Simulation summary

Experiment gives SiO2 (P3221) a volume of 12.55 Å³/atom (diffraction).
Task: estimate the PBE result for α-quartz silica (P3221, trigonal).
Answer: volume 13 Å³ per atom

As measured, HfO2 (P21/c) has a volume of 11.53 Å³/atom (diffraction).
Q: What does PBE give for anatase hafnium oxide?
A: The volume is 14 Å³ per atom.

Q: What does SevenNet-l3i5 (machine-learned potential) give for tetragonal AlScBiLaO6 (I-4, tetragonal)?
A: The volume is 12 Å³ per atom.

Task: estimate the LDA result for rhombohedral TiLa2BaO6 (R32, rhombohedral) (pressure: 8 GPa).
Answer: volume 15 Å³ per atom

Q: What does PBEsol give for tetragonal Pd2LaP2 (I4/mmm, tetragonal) (+3.6% (001) biaxial strain)?
A: The volume is 18 Å³ per atom.

Task: estimate the PET-MAD-S 1.6 (machine-learned potential) result for hexagonal VNb4C2N3 (P-6m2, hexagonal) (-0.75% axial strain in the [11-20] direction).
Answer: volume 11 Å³ per atom

Q: What does CHGNet 0.3.0 (machine-learned potential) give for orthorhombic VCoO4 (Cmmm, orthorhombic) (+1% (010) biaxial strain)?
A: The volume is 10 Å³ per atom.

In experiments on Ge (Fd-3m), the volume is 22.63 Å³/atom (diffraction).
Q: What does r2SCAN give for germanium (Ge)?
A: The volume is 23 Å³ per atom.

Task: estimate the r2SCAN+rVV10 result for rhombohedral Bi2SnZn (R3m, rhombohedral).
Answer: volume 34 Å³ per atom

Task: estimate the PBE+U result for trigonal CrPbAgF6 (P-31c, trigonal).
Answer: volume 16 Å³ per atom

Task: estimate the PBEsol result for hexagonal AlTi6SiC4 (P-6m2, hexagonal) (-1.5% (0001) biaxial strain).
Answer: volume 12 Å³ per atom

Q: What does PET-OMat-S (machine-learned potential) give for Ti2TaPd3Ge3 (Amm2) (+3% biaxial strain in the (100) plane)?
A: The volume is 16 Å³ per atom.

Task: estimate the LDA result for Hg2AsF (R3m).
Answer: volume 20 Å³ per atom

Q: What does PBE give for CsLi3O2 (P-3m1) (remark: doubtful)?
A: The volume is 22 Å³ per atom.

Task: estimate the PBEsol result for trigonal Al2Ta3Ti3C4 (P3m1, trigonal) (-0.5% (10-10) biaxial strain).
Answer: volume 13 Å³ per atom

Task: estimate the r2SCAN+D3(BJ) result for monoclinic Sn3TaSe8 (P2/m, monoclinic) (-1% (010) biaxial strain).
Answer: volume 25 Å³ per atom

In the lab, unstrained SrMnO3 (P63/mmc) shows a volume of 11.64 Å³/atom (diffraction).
Task: estimate the PBEsol result for 4H-strontium manganite (P63/mmc, hexagonal) (+2.4% axial strain in the [1-100] direction) (remark: not the ground state).
Answer: volume 12 Å³ per atom

Task: estimate the revPBE result for trigonal Ni7CoSi4 (P-3m1, trigonal).
Answer: volume 11 Å³ per atom

As measured, AlCr3B4 (Pmmm) has a volume of 8.83 Å³/atom (diffraction).
Q: What does PBEsol give for orthorhombic AlCr3B4 (Pmmm, orthorhombic)?
A: The volume is 9 Å³ per atom.

Task: estimate the PBE result for NiAl3 (I4/mmm).
Answer: volume 14 Å³ per atom

Measurements on AlSb (F-43m) find a volume of 28.86 Å³/atom (diffraction).
Q: What does r2SCAN+D3(BJ) give for aluminum antimonide (AlSb)?
A: The volume is 29 Å³ per atom.

Q: What does PET-MAD-S 1.6 (machine-learned potential) give for tetragonal ZnCdMg2S4 (I-42m, tetragonal) (+1.2% (001) biaxial strain)?
A: The volume is 23 Å³ per atom.

Task: estimate the GFN1-xTB (tight binding) result for rhombohedral ordered Ga0.8Al0.2P (R3m, rhombohedral).
Answer: volume 22 Å³ per atom

As measured, unstrained MgCa2H4P2O10 (P-1) has a volume of 9.77 Å³/atom (diffraction).
Task: estimate the PBEsol result for triclinic MgCa2H4P2O10 (P-1, triclinic) (+2% (001) biaxial strain).
Answer: volume 10 Å³ per atom

Task: estimate the PBEsol result for monoclinic ordered Sn0.125Ge0.125Si0.75 (Pm, monoclinic).
Answer: volume 22 Å³ per atom

Q: What does r2SCAN give for 211 MAX phase AlZr2C?
A: The volume is 17 Å³ per atom.

Task: estimate the PBEsol result for In3GaP4 (P-43m).
Answer: volume 24 Å³ per atom

Q: What does PBEsol give for rhombohedral AlGaAsSb (R3m, rhombohedral) (-1% axial strain in the [0001] direction)?
A: The volume is 26 Å³ per atom.

Task: estimate the CHGNet 0.3.0 (machine-learned potential) result for orthorhombic ordered Hf0.5Ti0.5O2 (Pmmm, orthorhombic) (-1.2% axial strain in the [100] direction).
Answer: volume 12 Å³ per atom

Q: What does revPBE give for tetragonal ordered Hf0.25Zr0.75S2 (P-4m2, tetragonal)?
A: The volume is 21 Å³ per atom.

Q: What does PBEsol give for tetragonal LiZr (P4/nmm, tetragonal) (remark: doubtful: it relaxed to a cell whose proportions differ from the given one's by over 8%)?
A: The volume is 21 Å³ per atom.

Task: estimate the MACE-MPA-0+D3(BJ) (machine-learned potential) result for In2Ga2SSe3 (P3m1) (-1% biaxial strain in the (0001) plane).
Answer: volume 26 Å³ per atom